{"formula": "Hf2Zr2As", "sg": "P-3m1", "xc": "HSEsol", "density of states within about 0.2 eV of the Fermi level [states/eV per atom]": 0.534}
{"formula": "ordered Ge0.5Si0.5O2", "sg": "I4_1md", "xc": "DFT-PBEsol", "lowest optical phonon at the zone centre (negative if imaginary) [cm⁻¹]": 183.0, "mean lattice thermal conductivity at 300 K [W/(m K)]": 30.59, "lattice thermal conductivity across the c axis at 300 K [W/(m K)]": 26.89, "lattice thermal conductivity along the c axis at 300 K [W/(m K)]": 37.99, "mean lattice thermal conductivity at 300 K with a single isotope of each element [W/(m K)]": 31.71}
{"formula": "LaCd3Al2", "sg": "P6/mmm", "xc": "DFT-r2SCAN", "volume [Å³/atom]": 22.6}
{"formula": "Pt2Cd", "sg": "P-3m1", "case": "in the unit cell of Pt2Ag", "xc": "DFT-PBEsol", "phonon-limited resistivity at 300 K [μΩ cm]": 5.0}
{"formula": "Pt2Si", "sg": "P4/nmm", "xc": "DFT-HSE06", "remark": "doubtful: it includes the strain energy of another functional's geometry", "formation energy [eV/atom]": -0.74, "lab value": "Pt2Si (I4/mmm): formation enthalpy -213.4 kJ/mol"}
{"formula": "BaCu3B2", "sg": "P6/mmm", "xc": "PET-MAD-S 1.6 (machine-learned potential)", "shear modulus (Hill average) [GPa]": 43.62, "Young's modulus (Hill average) [GPa]": 115.9, "elastic constant C11 [GPa]": 164.4, "elastic constant C12 [GPa]": 79.21, "elastic constant C13 [GPa]": 88.26, "elastic constant C33 [GPa]": 171.6}
{"formula": "In2NiCu", "sg": "P4/mmm", "case": "in the unit cell of Mg2NiCu", "xc": "HSEsol", "density of states within about 0.2 eV of the Fermi level [states/eV per atom]": 0.170, "mean Fermi velocity [10⁵ m/s]": 12.81}
{"formula": "BaGeS2", "sg": "Pm", "xc": "DFT-PBEsol", "computed smallest direct gap [eV]": 1.020}
{"formula": "SrCO3", "sg": "Imm2", "case": "in the unit cell of BaCO3", "xc": "DFT-HSE06", "mean distance to the nearest neighbour [Å]": 1.555, "mean distance from the Sr site to its 10 nearest neighbours [Å]": 2.905}
{"formula": "Ag2CoSnS4", "sg": "I-42m", "case": "+0.8% biaxial strain in the (100) plane", "xc": "r²SCAN+rVV10", "net magnetic moment [μB/atom]": 0.00}
{"formula": "ordered Sc0.5In0.25Ga0.25N", "sg": "P2/m", "case": "(001) biaxial strain, ε = +1.6%", "xc": "DFT-r2SCAN", "energy relative to the unstrained cell [meV/atom]": 8.038, "mean in-plane stress, positive in tension [GPa]": 7.209}
{"formula": "ordered Ga0.2Al0.8P", "sg": "I-4m2", "xc": "DFT-r2SCAN", "density [g/cm³]": 2.693, "mean distance to the nearest neighbour [Å]": 2.370, "lattice constant a [Å]": 3.872, "lattice constant c [Å]": 27.35, "mean distance from the P site to its 4 nearest neighbours [Å]": 2.370}
{"formula": "Na2HgTe", "sg": "Fm-3m", "xc": "DFT (LDA)", "mean electron effective mass [m_e]": 0.17}
{"formula": "ordered Hg0.6Zn0.4Te", "sg": "I-4m2", "xc": "DFT-HSE06", "computed smallest direct gap [eV]": 0.680}
{"formula": "NaPSe2", "sg": "R-3m", "case": "in the unit cell of NaAsSe2", "xc": "LC-ωPBE", "computed band gap [eV]": 4.82}
{"formula": "Ba3MgN", "sg": "Pm-3m", "xc": "r²SCAN+D3(BJ)", "volume [Å³/atom]": 35.8}
{"formula": "NiCu2Sn2", "sg": "P-6m2", "case": "strained +1.2% in shear between [1-100] and [0001]", "xc": "MS-PBEl", "density of states within about 0.2 eV of the Fermi level [states/eV per atom]": 0.251}
{"formula": "AuAgIn2", "sg": "Pm", "xc": "HSEsol", "density of states within about 0.2 eV of the Fermi level [states/eV per atom]": 0.267, "mean Fermi velocity [10⁵ m/s]": 11.36}
{"formula": "pyrochlore Lu2V2O7", "case": "+2.4% [110] uniaxial strain", "xc": "DFT-r2SCAN", "density of states within about 0.4 eV of the Fermi level [states/eV per atom]": 0.208, "spin polarisation near the Fermi level [%]": 99.97, "largest spin moment on one atom [μB]": 0.888, "energy relative to the unstrained cell [meV/atom]": 4.439, "uniaxial stress, positive in tension [GPa]": 5.309, "lab value": "unstrained Lu2V2O7 (Fd-3m): ordered moment 0.97 μB (powder, for V, 5 K, SQUID saturation moment per V)"}
{"formula": "Ge5Si3", "sg": "Cm", "case": "+2% biaxial strain in the (010) plane", "xc": "DFT-HSE06", "volume [Å³/atom]": 22.5}
{"formula": "MoZnAl2", "sg": "I-4m2", "xc": "DFT-PBEsol", "bulk modulus [GPa]": 150}
{"formula": "Mg3Sc2Rh", "sg": "P4/mmm", "xc": "DFT-PBEsol", "remark": "doubtful", "density of states within about 0.2 eV of the Fermi level [states/eV per atom]": 0.538}
{"formula": "ordered Mg0.2Cd0.8Se", "sg": "I-4", "xc": "PET-OMAD-S+D3(BJ) (machine-learned potential)", "elastic constant C44 [GPa]": 19.53, "Poisson's ratio (Hill average)": 0.392, "longitudinal speed of sound in a polycrystal [km/s]": 3.659, "transverse speed of sound in a polycrystal [km/s]": 1.545, "elastic Debye temperature [K]": 173.7}
{"formula": "ordered TiSSe0.5Te0.5", "sg": "P3m1", "xc": "r²SCAN+rVV10", "volume [Å³/atom]": 22.1}
{"formula": "ordered CdS0.8Se0.2", "sg": "Cm", "xc": "DFT-PBEsol", "mean electron effective mass [m_e]": 0.10}
{"formula": "LiNbRhTl", "sg": "F-43m", "xc": "DFT-r2SCAN", "density [g/cm³]": 10.52, "mean distance to the nearest neighbour [Å]": 2.753, "lattice constant a [Å]": 6.358, "mean distance from the Tl site to its 8 nearest neighbours [Å]": 2.753}
{"formula": "MgYAl4", "sg": "Immm", "xc": "DFT-PBEsol", "longitudinal speed of sound in a polycrystal [km/s]": 6.568, "transverse speed of sound in a polycrystal [km/s]": 4.006, "elastic Debye temperature [K]": 489.7}
{"formula": "MgInF6", "sg": "Fm-3m", "xc": "DFT-HSE06", "Poisson's ratio (Hill average)": 0.370}
{"formula": "SrAl2O4", "sg": "C2", "xc": "DD-r²SCANH", "computed smallest direct gap [eV]": 8.116, "lab value": "SrAl2O4 (P21): band gap 6.5 eV"}
{"formula": "Ga3AlAsSbP2", "sg": "Pmm2", "xc": "DFT-PBEsol", "shear modulus (Hill average) [GPa]": 42.36, "Young's modulus (Hill average) [GPa]": 106.1, "highest zone-centre vibration of the computed cell [cm⁻¹]": 397.8, "energy of mixing from Ga3AlAsSb3 and Ga3AlAsP3 in the Pmm2 structure [meV/atom]": 26.74, "Poisson's ratio (Hill average)": 0.253, "Vickers hardness (empirical estimate) [GPa]": 6.396}
{"formula": "AgSc2AsSe2", "sg": "I-4m2", "case": "in the unit cell of AgGa2AsSe2", "xc": "PBE0", "computed smallest direct gap [eV]": 2.705}
{"formula": "Pd2Au", "sg": "I4/mmm", "xc": "PBEsol+DMFT", "largest lasting moment of a d shell in the paramagnet [μB]": 0.094, "largest instantaneous moment of a d shell [μB]": 0.682, "mass enhancement of the quasiparticles": 1.171}